First-principles data

| crystal | space group | case | functional | remark | surface energy per unit area [J m-2] | expt. |
|---|---|---|---|---|---|---|
| bcc Fe | Im-3m | (110) surface, 6.0 Å film | PW91 | - | 2.49 | Fe (Im-3m): mean surface energy 2.475 J/m² (extrapolated to 0 K, from the liquid's surface tension) |
| (11-20) alpha-lithium metaaluminate surface | - | d_slab = 7.1 Å | SevenNet-l3i5 (machine-learned potential) | - | 1.95 | - |
| (11-20) trigonal Ge5Si2C surface | P3m1 | d_slab = 7.5 Å | LDA | doubtful: it includes the strain energy of another functional's geometry | 0.72 | - |
| (010) monoclinic AlBN2 surface | Cm | d_slab = 6.7 Å | GGA-PBEsol | - | 2.15 | - |
| (110) orthorhombic Sn2Ni2TiHf surface | Pmn21 | d_slab = 3.8 Å | r²SCAN | - | 1.91 | - |
| (010) orthorhombic titanium diarsenide surface | Pnnm | d_slab = 16.4 Å | GGA-PBEsol | - | 1.15 | - |
| (11-20) hexagonal MoHfN2 surface | P-6m2 | d_slab = 5.4 Å | SevenNet-0 (machine-learned potential) | - | 0.63 | - |
| (11-20) trigonal GaInAs2 surface | P3m1 | d_slab = 8.3 Å | r²SCAN | - | 0.49 | - |
| (001) MnP-type platinum monosilicide surface | - | d_slab = 8.9 Å | RPBE | doubtful: it includes the strain energy of another functional's geometry | 1.27 | - |
| (11-20) γ-molybdenum monocarbide surface | - | d_slab = 7.2 Å | GGA-PBEsol | - | 3.73 | - |
| (110) rocksalt lead(II) selenide surface | Fm-3m | d_slab = 15.4 Å | GGA-PBEsol | doubtful: it includes the strain energy of another functional's geometry | 0.51 | - |
| (001) pyrite-type CdS2 surface | - | d_slab = 9.4 Å | CHGNet 0.3.0+D3(BJ) (machine-learned potential) | - | 0.38 | - |
| (11-20) hexagonal Na3Cl2Br surface | P-6m2 | d_slab = 4.0 Å | PBE+D3(BJ) | doubtful: it includes the strain energy of another functional's geometry | 0.29 | - |
| Ti2HfCN2 | Imm2 | (010) surface, 4.3 Å film | GGA-PBEsol | - | 1.77 | - |
| (100) orthorhombic Pb3SSe2 surface | Immm | d_slab = 8.5 Å | GGA-PBEsol | - | 0.36 | - |
| (10-11) rhombohedral PtTe surface | R-3m | d_slab = 10.1 Å | MACE-MPA-0 (machine-learned potential) | - | 0.68 | - |
| MnFe | P4/mmm | (110) surface, 5.1 Å film | MEAM (force field) | - | 1.97 | - |
| (11-20) rhombohedral HgCd2Be2Te5 surface | R3m | d_slab = 4.3 Å | LDA | - | 0.25 | - |
| YNi2B2C | I4/mmm | (100) surface, 5.3 Å film | GGA-PBE | - | 2.14 | - |
| (100) tetragonal TaSiAs surface | P4/nmm | d_slab = 8.8 Å | GGA-PBE | - | 1.87 | - |
| (10-10) trigonal MoVN2 surface | P-3m1 | d_slab = 7.2 Å | r²SCAN | - | 2.34 | - |
| delafossite CuInO2 | R-3m | (11-20) surface, 6.6 Å film | GGA-PBEsol | - | 0.94 | - |
| (11-20) rhombohedral nickel trialuminide surface | R-3m | d_slab = 7.2 Å | r2SCAN+rVV10 | doubtful: it includes the strain energy of another functional's geometry | 1.56 | - |
| W2MoSi6 | C222 | (001) surface, 6.6 Å film | r²SCAN | - | 2.17 | - |